First-principles data

- monoclinic C8H20Cl4Se2Sn [#14], P = 2 GPa: HSE06+D3(BJ) computed band-gap energy 3.7 eV
- stannite CZGeSe [#121], P = 2 GPa: r2SCAN average volume per atom 21 A^3/atom [experiment: Cu2ZnGeSe4 (I-42m) at ambient pressure: volume 21.73 Å³/atom (diffraction)]
- tetragonal CdCu2I4 [#121]: MS0 hole effective mass mh* harmonically averaged over directions 0.658 m_0
- monoclinic C2H12Ga2N2 [#14]: r²SCAN+D3(BJ) (remark: doubtful) hole effective mass mh* harmonically averaged over directions 2.434 m_0
- trigonal TaSi7C8 [#156]: PET-OMat-S (machine-learned potential) average volume per atom 11 A^3/atom
- trigonal ordered Si0.5Sn0.5 [#164]: GFN1-xTB (tight binding) (remark: without LO-TO splitting) top zone-centre optical mode 492 cm^-1
- tetragonal Sr4MgO5 [#87]: rigid-ion Morse (force field) bulk modulus B 82 GPa
- orthorhombic Zr2Ti2Ag [#65]: EAM (force field) VRH shear modulus G 28.81 GPa, VRH-averaged elastic modulus E 79.09 GPa, νH 0.373, vL (polycrystal) 4.681 km s⁻¹, isotropic aggregate VS 2.110 km s⁻¹, θD^el 261.8 K
- rhombohedral HfNF [#166]: r2SCAN bulk modulus B 200 GPa
- tetragonal indium(II) oxide [#92]: PBEsol average volume per atom 22 A^3/atom
- Zn4SSe3 [Pmm2]: PBEsol isotropic aggregate VS 2.431 km s⁻¹, θD^el 290.9 K
- orthorhombic CaLaIrZn [#38]: PBEsol (remark: without LO-TO splitting) top zone-centre optical mode 200 cm^-1